DFT results

Rb$_2$CO$_3$ (space group P2$_1$/c) / r2SCAN0 / formation energy: -1.89 eV/atom; vs experiment: formation enthalpy = -273.22 kcal/mol (298 K)
CdSb (space group Pbca) / MACE-MPA-0 (a learned potential that was trained on PBE), at its own relaxed structure and not DFT's / formation energy: -0.05 eV/atom; vs experiment: formation enthalpy = -15.1 kJ/mol (298 K)
C15 HfV2 (space group Fd-3m) / BEEF-vdW / formation energy: 0.04 eV/atom
Heusler GaMnRu$_2$ (space group Fm-3m) / AM05 / lattice constant a: 5.905 Å; vs experiment: a = 5.992 Å (L21, 298 K)
powellite (MoCaO$_4$) / PBE0 / lattice constant a: 5.237 Å / lattice constant c: 11.452 Å; vs experiment: a = 5.224, c = 11.428 Å (298 K, diffraction)
layered monoclinic GeS$_2$ / r2SCANh / theoretical band gap: 3.44 eV; vs experiment: GeS2 (amorphous): optical gap = 3.07 eV (298 K, Tauc gap)
rhodochrosite (MnCO3) (space group R-3c) / AM05 / bulk modulus: 101 GPa; vs experiment: bulk modulus = 108 GPa (compression equation of state)
claudetite (As$_2$O$_3$) (space group P2$_1$/c) / HSE06+D3 / formation energy: -1.19 eV/atom; vs experiment: formation enthalpy = -313 kcal/mol for As4O6 (monoclinic, 298 K)
Cs$_5$P$_5$Se$_{12}$ (space group P-4), geometry: r2SCAN-rVV10 / G0W0@r2SCAN, plus r2SCAN's shift by spin-orbit coupling / theoretical least direct gap: 3.00 eV; vs experiment: optical gap = 2.17 eV (approximate, absorption edge)
brucite Mg(OH)2 (space group P-3m1) / r²SCAN / bulk modulus: 56 GPa; vs experiment: bulk modulus = 46 GPa (Brillouin scattering)
cubic perovskite TiCaO$_3$ / PBE / volume: 11.7 Å³/atom; vs experiment: TiCaO3 (Pnma): volume = 11.18 Å³/atom (diffraction)
Nb$_2$Mn$_4$O$_9$ (space group P-3c1) / B3LYP / static dielectric constant: 20.3; vs experiment: static permittivity = 16 (at microwave frequency)